Calculated properties

Formula	Space group	System	Theory	Atomic volume [Å3/atom]	observed
HfPtSi	Pnma	-3% uniaxial strain along [001]	PET-OMat-S+D3(BJ) (machine-learned potential)	15.5	unstrained HfPtSi (Pnma): volume 15.91 Å³/atom (diffraction)
CoIrGeSi	#25	-	GGA-PBE	13.4	-
anatase-type tin dioxide	-	-3% (100) biaxial strain	rigid-ion Morse (force field)	12.6	unstrained SnO2 (P42/mnm): volume 11.91 Å³/atom (diffraction)
MnCoPd2	#47	-1.2% (100) biaxial strain	PET-OMat-S (machine-learned potential)	13.8	-